Computed values

At the r²SCAN level, tetragonal intermetallic CdY2Ag (P4/mmm) ((001) biaxial strain, ε = -1.2%) shows a lattice parameter a of 3.620 Å, a lattice constant c of 7.573 Å, a density ρ of 6.661 g/cc, an average distance from each atom to its closest neighbor of 3.158 Å, a shortest Ag nearest-neighbour distance of 3.131 Å and a maximum first-shell Ag–neighbour separation r_max of 3.131 Å. At the r²SCAN level, delafossite PdCoO2 ((10-10) biaxial strain, ε = +0.8%) shows a lattice parameter a of 2.817 Å, a lattice constant c of 17.90 Å, a density ρ of 7.935 g/cc, an average distance from each atom to its closest neighbor of 1.923 Å, a shortest O nearest-neighbour distance of 1.893 Å and a maximum first-shell O–neighbour separation r_max of 2.015 Å. Measurements on unstrained PdCoO2 (delafossite 3R, R-3m) find a = 2.831, c = 17.746 Å (hexagonal setting, powder X-ray diffraction). According to r²SCAN, Ta2Si3C4Ge (I-4m2) (-1.5% biaxial strain in the (110) plane) has a lattice parameter a of 3.309 Å, a lattice constant c of 24.59 Å, a density ρ of 6.994 g/cc, an average distance from each atom to its closest neighbor of 1.990 Å, a shortest Ta nearest-neighbour distance of 2.077 Å and a maximum first-shell Ta–neighbour separation r_max of 2.083 Å. At the HSE level, rhombohedral yttrium indium aluminum nitride Y2In2AlN5 (R-3m) shows a lattice parameter a of 3.299 Å, a lattice constant c of 39.51 Å, a density ρ of 6.747 g/cc and an average distance from each atom to its closest neighbor of 2.296 Å. According to r²SCAN, rhombohedral tin hafnium oxide SnHfO3 (R3m) ((0001) biaxial strain, ε = -3%) has a lattice parameter a of 5.692 Å, a lattice constant c of 7.453 Å, a density ρ of 8.223 g/cc, an average distance from each atom to its closest neighbor of 2.038 Å, a shortest Sn nearest-neighbour distance of 2.217 Å and a maximum first-shell Sn–neighbour separation r_max of 2.217 Å. At the GGA-PBEsol level, HfNi2Si2 (Fmmm) shows a lattice parameter a of 5.248 Å, a cell parameter along the b axis of 5.251 Å, a lattice constant c of 9.598 Å, a density ρ of 8.841 g/cc, an average distance from each atom to its closest neighbor of 2.365 Å and a mean interatomic distance between hafnium and its 16 nearest neighbouring atoms of 2.949 Å. At the r²SCAN level, orthorhombic Sn2Si2CGe3 (Amm2) shows a lattice parameter a of 3.855 Å, a cell parameter along the b axis of 7.931 Å, a lattice constant c of 11.27 Å, a density ρ of 5.047 g/cc, an average distance from each atom to its closest neighbor of 2.282 Å and a shortest Ge nearest-neighbour distance of 2.343 Å. According to rVV10, trigonal HfSnS2Te2 (P-3m1) has a lattice parameter a of 3.871 Å, a lattice constant c of 12.51 Å, a density ρ of 6.303 g/cc and an average distance from each atom to its closest neighbor of 2.783 Å. According to r²SCAN, tetragonal intermetallic Nb3Pd2 (I4/mmm) has a lattice parameter a of 2.794 Å, a lattice constant c of 21.16 Å, a density ρ of 9.882 g/cc, an average distance from each atom to its closest neighbor of 2.794 Å, a shortest Pd nearest-neighbour distance of 2.794 Å and a maximum first-shell Pd–neighbour separation r_max of 2.877 Å. In experiments on Nb0.6Pd0.4 (alloy, α-Mn type, I-43m), the density is 10.2 g/cm³. According to r²SCAN, tetragonal Ga2S2Te (I41md) ((110) biaxial strain, ε = -0.75%) has a lattice parameter a of 7.130 Å, a lattice constant c of 10.15 Å, a density ρ of 4.262 g/cc, an average distance from each atom to its closest neighbor of 2.346 Å, a shortest Te nearest-neighbour distance of 2.561 Å and a maximum first-shell Te–neighbour separation r_max of 2.561 Å. According to r²SCAN, cubic intermetallic AuMgBi (F-43m) (at a pressure of 3 GPa) has a lattice parameter a of 6.559 Å, a density ρ of 10.13 g/cc, an average distance from each atom to its closest neighbor of 2.840 Å and a mean Au-site bond distance (CN = 8) of 2.840 Å. According to r²SCAN, Au3Zn2Al (Cmmm) (at 5 GPa) has a lattice parameter a of 4.441 Å, a cell parameter along the b axis of 13.33 Å, a lattice constant c of 3.086 Å, a density ρ of 13.62 g/cc, an average distance from each atom to its closest neighbor of 2.684 Å and a shortest Au nearest-neighbour distance of 2.664 Å. At the r²SCAN level, triclinic Na2BeGeSe3S (P1) ((001) biaxial strain, ε = -0.75%) shows a lattice parameter a of 6.269 Å, a cell parameter along the b axis of 6.254 Å, a lattice constant c of 6.436 Å, a density ρ of 3.575 g/cc, an average distance from each atom to its closest neighbor of 2.334 Å and a shortest Na nearest-neighbour distance of 2.749 Å. According to HSE, trigonal In3Al3Sb2As4 (P3m1) (at a pressure of 1 GPa) has a lattice parameter a of 4.262 Å, a lattice constant c of 20.84 Å, a density ρ of 4.907 g/cc, an average distance from each atom to its closest neighbor of 2.557 Å, a shortest Al nearest-neighbour distance of 2.440 Å and a maximum first-shell Al–neighbour separation r_max of 2.649 Å. According to GGA-PBEsol, tetragonal indium aluminum nitride InAlN2 (P-4m2) (at a pressure of 3 GPa) has a lattice parameter a of 3.274 Å, a lattice constant c of 4.670 Å, a density ρ of 5.631 g/cc, an average distance from each atom to its closest neighbor of 1.963 Å, a shortest In nearest-neighbour distance of 2.124 Å and a maximum first-shell In–neighbour separation r_max of 2.124 Å. At the r²SCAN level, CuPt-ordered GaAlAs2 (R3m) (-0.75% biaxial strain in the (0001) plane) shows a lattice parameter a of 3.982 Å, a lattice constant c of 19.71 Å, a density ρ of 4.537 g/cc, an average distance from each atom to its closest neighbor of 2.444 Å, a shortest As nearest-neighbour distance of 2.441 Å and a maximum first-shell As–neighbour separation r_max of 2.457 Å. According to HSE, CrSi2 (Fddd) has a lattice parameter a of 4.323 Å, a cell parameter along the b axis of 7.537 Å, a lattice constant c of 8.402 Å, a density ρ of 5.249 g/cc, an average distance from each atom to its closest neighbor of 2.442 Å and a shortest Si nearest-neighbour distance of 2.442 Å. Experiment gives CrSi2 (C40, P6222) a density of 4910 kg/m³. According to r²SCAN, tetragonal perovskite strontium hafnate ((001) biaxial strain, ε = +1%) has a lattice parameter a of 5.800 Å, a lattice constant c of 8.254 Å, a density ρ of 7.513 g/cc, an average distance from each atom to its closest neighbor of 2.189 Å, a shortest Hf nearest-neighbour distance of 2.063 Å and a maximum first-shell Hf–neighbour separation r_max of 2.093 Å. Measurements on unstrained SrHfO3 (perovskite) find a density of 7.74 g/cm³ (from unit-cell volume). At the r²SCAN level, cubic intermetallic LaAuCu4 (F-43m) shows a lattice parameter a of 7.239 Å, a density ρ of 10.33 g/cc and an average distance from each atom to its closest neighbor of 2.679 Å. At the r²SCAN level, orthorhombic MgScTiCSn (Pmmm) shows a lattice parameter a of 4.278 Å, a cell parameter along the b axis of 4.359 Å, a lattice constant c of 4.512 Å, a density ρ of 4.891 g/cc, an average distance from each atom to its closest neighbor of 2.353 Å and a shortest Ti nearest-neighbour distance of 2.139 Å. At the r2SCAN+D3(BJ) level, 1T-tin(IV) sulfide (uniaxially strained by +0.8% along [11-20]) shows a lattice parameter a of 3.660 Å, a lattice constant c of 5.931 Å, a density ρ of 4.390 g/cc, an average distance from each atom to its closest neighbor of 2.564 Å, a shortest Sn nearest-neighbour distance of 2.564 Å and a maximum first-shell Sn–neighbour separation r_max of 2.576 Å. Experimentally, unstrained SnS2 (P-3m1) has a = 3.649 Å (powder X-ray diffraction). Experimentally, unstrained SnS2 (hexagonal, P-3m1) has a density of 4.5 g/cm³. According to r²SCAN, Ti4PtAg (P4/mmm) has a lattice parameter a of 3.076 Å, a lattice constant c of 10.52 Å, a density ρ of 8.246 g/cc and an average distance from each atom to its closest neighbor of 2.768 Å. At the r²SCAN level, monoclinic GeSiN2O (Cm) ((001) biaxial strain, ε = +0.5%) shows a lattice parameter a of 10.22 Å, a cell parameter along the b axis of 2.993 Å, a lattice constant c of 4.765 Å, a density ρ of 3.716 g/cc, an average distance from each atom to its closest neighbor of 1.699 Å and a shortest N nearest-neighbour distance of 1.734 Å. According to r²SCAN, tetragonal aluminum thiophosphate (AlPS4) (I-4) ((001) biaxial strain, ε = +1%) has a lattice parameter a of 5.646 Å, a lattice constant c of 8.615 Å, a density ρ of 2.252 g/cc, an average distance from each atom to its closest neighbor of 2.086 Å, a shortest P nearest-neighbour distance of 2.049 Å and a maximum first-shell P–neighbour separation r_max of 2.049 Å. At the r²SCAN level, tetragonal Ge2SiC (P-4m2) (uniaxially strained by +2.25% along [110]) shows a lattice parameter a of 3.600 Å, a lattice constant c of 5.122 Å, a density ρ of 4.638 g/cc, an average distance from each atom to its closest neighbor of 2.159 Å, a shortest C nearest-neighbour distance of 2.103 Å and a maximum first-shell C–neighbour separation r_max of 2.103 Å. According to r²SCAN, tetragonal aluminum arsenide (AlAs) (P42/mnm) (uniaxially strained by -2.4% along [110]) has a lattice parameter a of 6.840 Å, a lattice constant c of 4.054 Å, a density ρ of 3.571 g/cc, an average distance from each atom to its closest neighbor of 2.436 Å, a shortest As nearest-neighbour distance of 2.430 Å and a maximum first-shell As–neighbour separation r_max of 2.467 Å. Experiment gives unstrained AlAs (zincblende, F-43m) a density of 3.76 g/cm³. At the r²SCAN level, SrMgC2O6 (R-3) (+1% biaxial strain in the (0001) plane) shows a lattice parameter a of 4.962 Å, a lattice constant c of 16.26 Å, a density ρ of 3.333 g/cc, an average distance from each atom to its closest neighbor of 1.494 Å, a shortest Sr nearest-neighbour distance of 2.571 Å and a maximum first-shell Sr–neighbour separation r_max of 2.571 Å. According to r²SCAN, rhombohedral Pb7Se4Te3 (R3m) has a lattice parameter a of 4.477 Å, a lattice constant c of 76.68 Å, a density ρ of 8.044 g/cc and an average distance from each atom to its closest neighbor of 3.145 Å. According to r²SCAN, triclinic GaPS3Se (P1) has a lattice parameter a of 5.612 Å, a cell parameter along the b axis of 5.718 Å, a lattice constant c of 5.949 Å, a density ρ of 3.199 g/cc, an average distance from each atom to its closest neighbor of 2.121 Å and a mean interatomic distance between phosphorus and its 4 nearest neighbouring atoms of 2.094 Å. According to HSE, rhombohedral InFeB2O6 (R-3) (remark: not the ground state) has a lattice parameter a of 4.728 Å, a lattice constant c of 15.05 Å, a density ρ of 4.931 g/cc and an average distance from each atom to its closest neighbor of 1.519 Å. According to r²SCAN, rhombohedral GaAlB2N4 (R3m) ((0001) biaxial strain, ε = +1%) has a lattice parameter a of 2.896 Å, a lattice constant c of 28.22 Å, a density ρ of 4.238 g/cc, an average distance from each atom to its closest neighbor of 1.667 Å, a shortest Ga nearest-neighbour distance of 1.868 Å and a maximum first-shell Ga–neighbour separation r_max of 1.933 Å. According to r²SCAN, tetragonal intermetallic Sc3RhNi2 (P4/mmm) (remark: doubtful: the k-mesh, or the interpolation on it, may be too coarse) has a lattice parameter a of 3.175 Å and a lattice constant c of 9.471 Å.